Calculated properties

optPBE-vdW gives CuMn2NbO6 [R3] a ΔEf of -1.98 eV per atom.

SevenNet-l3i5 (machine-learned potential) predicts that Ga2S2Te [Immm] has a volume per atom of 23.8 Å³ per atom.

HISS predicts that BaCaPb [P4/nmm] has a volume per atom of 40.0 Å³ per atom.

RPA@r2SCAN predicts that TaV7 [I4/mmm] (remark: doubtful: it includes the strain energy of another functional's geometry) has a ΔEf of 0.02 eV per atom.

vdW-DF3-opt1 gives beta-MoSi2 a volume per atom of 13.5 Å³ per atom. Experiment gives MoSi2 (I4/mmm) a volume of 13.42 Å³/atom (diffraction).

PET-MAD-S 1.6 (machine-learned potential) predicts that Sc2InSe [R3m] has a ΔEf of -1.11 eV per atom.

r2SCAN predicts that ordered Hg0.5Zn0.5Se0.5Te0.5 [Pmn21] (uniaxial strain ∥ [100]: -0.5%) has a volume per atom of 28.5 Å³ per atom.

PBEsol+DMFT gives CoFe2Si [Fm-3m] a largest long-lived d-shell local moment in the paramagnetic state of 0.992 Bohr magnetons, a largest unscreened (instantaneous) d-shell local moment of 1.869 Bohr magnetons and a quasiparticle mass renormalization of 2.540.

r2SCAN predicts that La2WO6 [Pmn21] (biaxial ε∥ = -0.75%, (001) plane) has a distance from O to its farthest first-shell neighbor of 2.615 Å and a strain component in the direction normal to (001) of 0.716 %.

PET-OMat-S (machine-learned potential) gives NbFe2Al [P4/mmm] a ΔEf of -0.26 eV per atom.

LDA predicts that Ti2SnS3Se3 [P3m1] has a DOS within ~0.2 eV of EF of 0.197 states/eV per atom.

r2SCAN+D3(BJ) predicts that C6H6S6 [P21/c] (at 6 GPa) has an electron effective mass m* of 1.38 m_0.

MACE-MPA-0 (machine-learned potential) gives ordered SrSn0.75Si0.25 [Pmm2] (uniaxial strain ∥ [001]: +1.5%) a strain energy per atom of 1.446 meV/atom and a uniaxial stress (tension positive) of 0.921 GPa.

PET-MAD-S 1.6+D3(BJ) (machine-learned potential) predicts that Rb2MgIBr3 [Immm] (at 6 GPa) has a volume per atom of 30.2 Å³ per atom.

MACE-MPA-0 (machine-learned potential) predicts that Ca3Al3Si2NbO14 [P321] has a ΔEf of -3.15 eV per atom.

SCAN+rVV10 predicts that MgCdHg2Se4 [P3m1] (P3m1 order with 40% unlike pairs) (remark: doubtful: it includes the strain energy of another functional's geometry) has an energy per atom referenced to the P3m1-ordered phase with 20% unlike pairs of 2.638 meV/atom.